First-principles data

Q: What does DFT (r2SCAN) give for Pb6S5Se (C2/m) (+1.5% biaxial strain in the (001) plane)?
A: The lattice constant a is 18.80 Å, the lattice parameter b is 4.313 Å, the length of lattice vector c is 8.418 Å, the mass per unit volume is 7.436 g/cm3, the mean NN distance is 2.999 Å and the shortest Pb–neighbor distance in the first coordination shell is 2.970 Å.

Q: What does EAM (force field) give for CsCl-type iron monoaluminide (-2% uniaxial strain along [001])?
A: The cell volume per atom is 13.4 A^3/atom.
Measurements on unstrained FeAl (Pm-3m) find a volume of 12.32 Å³/atom (diffraction).

Task: estimate the DFT (PBEsol) result for intermetallic NaPd3 (I4/mmm) (+2% biaxial strain in the (001) plane).
Answer: cell volume per atom 15.5 A^3/atom

Q: What does rigid-ion Morse (force field) give for cubic STO (+1.5% biaxial strain in the (001) plane)?
A: The strain energy is 4.143 meV per atom and the average in-plane stress (tensile positive) is 3.579 GPa.

Task: estimate the MACE-MPA-0 (machine-learned potential) result for cobalt platinum palladium silicide (Co2Pt3PdSi3) (Amm2) (remark: doubtful: it relaxed to a cell whose proportions differ from the given one's by over 8%).
Answer: cell volume per atom 13.9 A^3/atom

Q: What does HSE06@PBE give for indium gallium aluminum nitride (In2GaAlN4) (Cm) (+1.5% uniaxial strain along [100])?
A: The theoretical direct band gap is 1.511 eV.

Q: What does LAK give for intermetallic Mo2RuCu (P4mm) (on the lattice of Ti2RuCu)?
A: The density of states within about 0.2 eV of the Fermi energy is 0.897 states/eV per atom and the ⟨vF⟩ is 2.785 10⁵ m/s.

Task: estimate the PET-OMat-S (machine-learned potential) result for Si4GeSn3 (Cm).
Answer: K0 57 GPa

Task: estimate the DFT (LDA) result for BaSrZrSnO6 (F-43m) (-1% biaxial strain in the (001) plane).
Answer: mass per unit volume 6.597 g/cm3, mean NN distance 2.187 Å, shortest Sn–neighbor distance in the first coordination shell 2.009 Å, largest Sn–ligand distance in the first coordination shell 2.044 Å and lattice strain Δd/d0 of the (001) planes 0.593 %

Q: What does MACE-MPA-0 (machine-learned potential) give for BST50 (R3m)?
A: The lowest ω_opt(Γ) (< 0 if imaginary) is 81.74 1/cm.

Q: What does DFT (PBE) give for magnesium zinc oxide (Mg3ZnO4) (Pm-3m)?
A: The E_form is -2.37 eV atom⁻¹.

Q: What does PBE0@PBE give for yttrium lutetium aluminum oxide (YLuAl2O6) (I-42m) (at 10 GPa)?
A: The theoretical direct band gap is 6.375 eV.

Task: estimate the DFT (PBE) result for Ge5C3 (P3m1).
Answer: density of states within about 0.2 eV of the Fermi energy 0.294 states/eV per atom

Q: What does DFT (PBEsol) give for FeIr (R-3m) (+3% biaxial strain in the (0001) plane) (remark: doubtful: the average over energy may be far from the value at the Fermi level itself, and can even change the other way)?
A: The density of states within about 0.4 eV of the Fermi energy is 0.964 states/eV per atom.

Q: What does DFT (PBEsol) give for BaSrHgP2 (P3m1)?
A: The density of states within about 0.2 eV of the Fermi energy is 0.115 states/eV per atom.

Q: What does AM05 give for an atomically thin sheet of indium monosulfide (+1.2% uniaxial strain along a shortest lattice vector) (remark: doubtful)?
A: The hole conductivity effective mass (directional harmonic mean) is 3.844 m0.

Q: What does PET-OMat-S (machine-learned potential) give for AlB3As4 (C2/m) (remark: doubtful: it includes the strain energy of another functional's geometry)?
A: The E_form is 0.32 eV atom⁻¹.

Q: What does PBE+D3 give for lithium barium gallium phosphide (LiBaGaP2) (I-4m2)?
A: The cell volume per atom is 21.1 A^3/atom.

Q: What does MACE-MPA-0 (machine-learned potential) give for intermetallic PtAgCuAl (Pmmm) (-1% uniaxial strain along [010])?
A: The cell volume per atom is 14.6 A^3/atom.

Task: estimate the MACE-MPA-0+D3(BJ) (machine-learned potential) result for Al5GaN6 (P3m1).
Answer: E_form -1.40 eV atom⁻¹

Task: estimate the DFT (PBE) result for MoPtNi (Imm2).
Answer: density of states within about 0.2 eV of the Fermi energy 0.677 states/eV per atom and ⟨vF⟩ 4.210 10⁵ m/s

Q: What does PBE0@PBE give for villiaumite (sodium fluoride)?
A: The theoretical direct band gap is 9.020 eV.
When it is measured, the band gap is 11.6 eV (NaCl structure).

Q: What does DFT (PBE) give for ruthenium nickel silicide (RuNiSi4) (C2/m)?
A: The cell volume per atom is 14.0 A^3/atom.

Q: What does HSE06@PBE give for barium strontium zirconium oxide (BaSrZr2O6) (Imm2)?
A: The theoretical band-gap energy is 5.31 eV.

Q: What does DFT (r2SCAN) give for sodium germanide (NaGe5) (P-421m)?
A: The lattice constant a is 5.618 Å, the length of lattice vector c is 7.847 Å, the mass per unit volume is 5.178 g/cm3, the mean NN distance is 2.540 Å, the shortest Na–neighbor distance in the first coordination shell is 2.764 Å and the largest Na–ligand distance in the first coordination shell is 3.250 Å.

Task: estimate the vdW-DF-C09 result for Ga4Al2P5Sb (Cm) (+1.6% biaxial strain in the (010) plane, other dimensions held).
Answer: theoretical band-gap energy 0.52 eV

Task: estimate the DFT (PBEsol) result for potassium bismuth hafnium oxide (KBiHf2O6) (Amm2).
Answer: mass per unit volume 8.363 g/cm3, mean NN distance 2.128 Å, lattice constant a 8.223 Å, lattice parameter b 5.749 Å, length of lattice vector c 5.890 Å and mean Bi-site bond distance (CN = 11) 2.792 Å

Q: What does PET-OMat-S (machine-learned potential) give for intermetallic Mn2NiSn (Ama2)?
A: The K0 is 67 GPa.

Task: estimate the rigid-ion Morse (force field) result for Ba2ZrTiO6 (P4mm) (-3% biaxial strain in the (110) plane) (remark: doubtful).
Answer: lowest ω_opt(Γ) (< 0 if imaginary) 102.7 1/cm

Q: What does DFT (PBEsol) give for intermetallic Hf2NiCu (Amm2)?
A: The lattice constant a is 4.066 Å, the lattice parameter b is 3.225 Å, the length of lattice vector c is 9.814 Å, the mass per unit volume is 12.37 g/cm3, the mean NN distance is 2.612 Å and the shortest Hf–neighbor distance in the first coordination shell is 2.670 Å.

Task: estimate the DFT (PBEsol) result for ZrTiO4 (C2/m) (remark: without LO-TO splitting).
Answer: highest optical phonon frequency at Γ 800 1/cm
Measurements on ZrTiO4 (alloy, Pbcn) find a highest zone-centre phonon of 799 cm⁻¹ (Raman spectroscopy).

Task: estimate the PET-MAD-S 1.6 (machine-learned potential) result for tin lead silicide (SnPbSi6) (R3m) (-0.5% biaxial strain in the (0001) plane).
Answer: cell volume per atom 23.8 A^3/atom